First-principles data

Crystal  Symmetry  Case  measured  Theory  Remark  Computed band gap [eV]
sodium disilicate (Na2Si2O5)  P4/mmm, tetragonal  biaxial ε∥ = +0.5%, (100) plane  -  HSEsol  -  2.90
zinc selenide (ZnSe)  -  -  band gap = 2.7 eV (zincblende, 298 K)  PBE0  -  2.98
Mo4SSe5Te2  P3m1, trigonal  P3m1-ordered, unlike-pair fraction 4%  -  PBE+D3(BJ)  -  0.36
SnSSe  P2/m, monoclinic  -  SnSSe (alloy, P-3m1): band gap = 1.59 eV (nanostructure, diffuse reflectance)  GGA-PBEsol  -  0.64
GeBr4  P-43m  +1.5% biaxial strain in the (001) plane  -  LDA  -  2.15
HfZr2NbO8  Pmm2, orthorhombic  biaxial ε∥ = -1%, (001) plane  -  GGA-PBEsol  -  0.00
TiNbAlC  P-6m2  P-6m2 order with 33% unlike pairs  -  optB88-vdW  -  0.00
SnPt2S3Se3  P3m1  +0.75% uniaxial strain along [11-20]  -  GLLB-SC  -  0.75
TiHfO4  Cmmm, orthorhombic  biaxial ε∥ = +1.6%, (001) plane  TiHfO4 (orthorhombic, Pbcn): optical gap = 3.42 eV (nanostructure, nanocrystalline sputtered film, allowed indirect transition, optical transmission)  HSE  -  3.66
ThCu2Sn2  P4/nmm  +2% biaxial strain in the (001) plane  -  r²SCAN  -  0.00
Y2CdZrO6  P2_1/c, monoclinic  +3% [100] uniaxial strain  -  HSE06@PBE  -  3.27
Cs4PtPdF12  R-3m  -  -  PBE0@PBE  -  4.56
InGaAl2O6  Cm, monoclinic  -  -  HSE06@PBE  -  4.24
Tl2InI3  Cmmm, orthorhombic  under an applied pressure of 3 GPa  -  HSE06@PBE  -  0.75
YScInN3  P3m1  -1.6% biaxial strain in the (10-10) plane  -  PBE0  -  2.92
tungsten trioxide (WO3)  P-42_1m, tetragonal  biaxial ε∥ = -1.2%, (001) plane  unstrained WO3 (monoclinic): band gap = 2.6 eV (approximate value)  GGA-PBE  -  0.92
Na2MnN2  P-3m1, trigonal  -  -  HSE  -  0.00
WMo2S6  Cm, monoclinic  -0.75% [010] uniaxial strain  -  HSE06@PBE  -  1.31
germanium selenide (GeSe)  -  atomically thin sheet  -  HSE06@PBE  -  1.25
Si2O3H2  R-3, rhombohedral  -1.2% [0001] uniaxial strain  -  rev-vdW-DF2  -  6.11
Li2H6SeSO10  P1, triclinic  biaxial ε∥ = -0.8%, (010) plane  -  HSEsol  -  6.07
SnCSi2O8  Imm2, orthorhombic  -  -  HSE06@PBE  -  4.28
Na6SnWO8  P2  -  -  GGA-PBE  -  2.66
rutile titanium dioxide  -  biaxial ε∥ = +1.5%, (100) plane  unstrained TiO2 (rutile, P42/mnm): band gap = 3.02 eV (direct)  optB86b-vdW  -  1.78
ZrNbO4  P-4m2, tetragonal  biaxial ε∥ = -1.5%, (001) plane  -  GGA-PBEsol  -  0.00
Pb2TiTaO6  P4/mmm  +1.6% uniaxial strain along [110], other dimensions held  -  SCAN  -  0.00
MgSc2C2  P-6m2, hexagonal  (0001) in-plane biaxial strain of +1%, no out-of-plane cell relaxation  -  HSE  -  0.71
Ge9Si  I-4m2, tetragonal  -  -  HSE  -  0.92
bismuth chloride (BiCl3)  -  atomically thin sheet, in-plane uniaxial ε = -0.8%, ⊥ shortest lattice translation  -  HSE  -  4.31
CsAu3O2  P-3m1, trigonal  biaxial ε∥ = -1.5%, (10-10) plane  -  GGA-PBE  -  1.84
CaGa2  P6/mmm, hexagonal  relaxed from P-3m1  -  GGA-PBE  -  0.00
AgCuCl2  R-3m  at 4 GPa  -  GGA-PBE  doubtful: the gap is so narrow that the bands may be crossed or inverted  0.13